Crystal, Symmetry, Case, expt., Method, Remark, Result
ScZn3AlO6, R3m, at 4.5 GPa, -, r²SCAN, -, electron band mass 0.37 mₑ
Cs2YScSe4, P-3m1, lattice fixed to that of Cs2YScS4, -, r²SCAN, -, incompressibility 65 GPa
indium(I) selenide (In2Se), Pnnm, P = 2 GPa, -, r²SCAN, -, "near-Fermi-level density of states (DOS, window half-width ≈ 0.4 eV) 0.283 states/eV per atom"
XeCl4, I4/m, at 4 GPa, -, RS-DDH+SOC, -, calculated bandgap 3.74 eV
Ba2OHI, P-1, "P-1 ordered phase, 57% dissimilar pairs", -, r²SCAN, -, ΔEf -2.07 eV/atom
Hf3FeCo2, P-3m1, -, -, PBEsol+DMFT, -, maximum PM-phase persistent d-shell moment 0.548 μ_B; highest instantaneous on-site magnetic moment of the d electrons 1.692 μ_B; QP mass enhancement 1.746
La2Pd2AlInGa4, Pmm2, -, -, r²SCAN, -, incompressibility 87 GPa
Mo4ReS9Te, Cm, "-2.4% biaxial strain in the (001) plane, other dimensions held", -, HSE03, -, net magnetic moment μ 0.05 μ_B/atom
Bi2WO6, Aea2, -1.5% biaxial strain in the (001) plane, -, r²SCAN, -, directional harmonic mean hole mass ⟨1/mh*⟩⁻¹ 4.050 mₑ; elastic strain energy 3.795 meV/atom; mean biaxial stress (tension positive) -2.970 GPa
Rb2NiF5, P4/mmm, opposite spins on successive (110) layers, -, r²SCAN, -, D_calc 3.762 g/cc; average nearest-neighbor distance 2.122 Å
NaLiTa2O6, R3, "R3 ordered phase, 23% dissimilar pairs", -, HISS, -, calculated bandgap 4.36 eV
MnCo3Al2, P4/mmm, -, -, OFR2, -, "near-Fermi-level density of states (DOS, window half-width ≈ 0.2 eV) 0.539 states/eV per atom; spin polarization P close to the Fermi level 73.37 %; maximum atom-resolved spin moment 2.755 μ_B"
Au6Pd2Sn3Sb, Pmm2, -, -, MACE-MPA-0 (machine-learned potential), -, atomic volume 23.0 Å3/atom
LiRuBi2O6, R3, -, -, PBEsol+DMFT, not the ground state, calculated bandgap 0.73 eV
antimony sulfide (Sb2S3), R-3c, -, "Sb2S3 (amorphous): refractive index = 2.943 (at 800 nm, ellipsometry)", HSE, -, strong optical absorption onset E_onset at 10 μm⁻¹ 2.591 eV; spectral reflectance at 589 nm 27.17 %; refractive index at 589 nm 3.178; k (589 nm) 0.009; refractive index at 193 nm 1.651; k (193 nm) 2.175
Ir3Co4Ni, P4mm, -, -, GGA-PBEsol, -, net magnetic moment μ 0.68 μ_B/atom
TaNbSe5, P4/nmm, -, -, GGA-PBEsol, -, elastic constant C44 15.00 GPa; ν_VRH 0.359; longitudinal sound velocity vl (polycrystalline) 3.465 km/s; transverse wave speed cT in a polycrystalline solid 1.627 km/s; ΘD (elastic) 178.4 K
Sn6Ge5Si, P3m1, biaxially strained by -2.4% in the (0001) plane, -, SevenNet-l3i5 (machine-learned potential), -, atomic volume 28.7 Å3/atom
Sn2ZnO2Cl2, C2/m, -, -, SevenNet-l3i5 (machine-learned potential), -, lowest zone-center optical phonon frequency (negative if imaginary) 52.67 cm-1
YCo5, P6/mmm, -2% uniaxial strain along [11-20], unstrained YCo5 (P6/mmm): saturation moment per atom = 1.367 μB, AM05, -, net magnetic moment μ 1.13 μ_B/atom
Li2SnI4, P-1, P-1-ordered, -, HSE12, -, calculated bandgap 3.12 eV
cesium manganese tribromide (CsMnBr3), P6_3/mmc, biaxially strained by +2% in the (0001) plane, -, GGA-PBEsol, not the ground state, lattice strain perpendicular to the (0001) planes -0.543 %
CaSn2Te3, P-3m1, +2% biaxial strain in the (0001) plane, -, BEEF-vdW, -, directional harmonic mean hole mass ⟨1/mh*⟩⁻¹ 0.169 mₑ; elastic strain energy 4.690 meV/atom; mean biaxial stress (tension positive) 1.077 GPa
HfPdCuIn, F-43m, -, -, DFT-LDA, -, atomic volume 16.0 Å3/atom
GeSiO4, Cm, "Cm ordered phase, 50% dissimilar pairs", -, r²SCAN, -, D_calc 2.453 g/cc; average nearest-neighbor distance 1.654 Å; unit-cell parameter a 9.841 Å; unit cell dimension b 10.40 Å; lattice parameter c 9.845 Å; cell angle beta (conventional cell) 117.7 °
Co2Ni2GeSi, P4mm, lattice fixed to that of Pt2Ni2GeSi, -, MACE-MPA-0 (machine-learned potential), -, elastic constant C44 41.22 GPa; ν_VRH 0.300; longitudinal sound velocity vl (polycrystalline) 4.421 km/s; transverse wave speed cT in a polycrystalline solid 2.364 km/s; ΘD (elastic) 330.9 K
CoTa, Pm-3m, -, -, GGA-PBEsol, not the ground state, net magnetic moment μ 0.79 μ_B/atom
Zr3Ru2Pt, P4/mmm, -, -, r²SCAN, -, unit-cell parameter a 3.249 Å; lattice parameter c 10.11 Å; D_calc 10.44 g/cc; average nearest-neighbor distance 2.836 Å; shortest Pt–neighbor distance in the first coordination shell 2.896 Å; largest Pt–ligand distance in the first coordination shell 3.403 Å
Cs2SnCl3Br, I4mm, -, -, GGA-PBEsol, -, lowest zone-center optical phonon frequency (negative if imaginary) 16.78 cm-1
SnB2VO6, R-3, "-2.4% [0001] uniaxial strain, lateral dimensions fixed", -, GGA-PBEsol, -, "near-Fermi-level density of states (DOS, window half-width ≈ 0.2 eV) 0.504 states/eV per atom; spin polarization P close to the Fermi level 100 %; maximum atom-resolved spin moment 0.851 μ_B; elastic strain energy 2.452 meV/atom; applied uniaxial stress (σ > 0 for tension) -2.898 GPa"
CaRh3Ge2, P6/mmm, "ε_[0001] = -1%, uniaxial", -, GGA-PBEsol, -, atomic volume 16.7 Å3/atom
Hf4N, Cmce, P = 10 GPa, -, MACE-MPA-0 (machine-learned potential), -, atomic volume 17.5 Å3/atom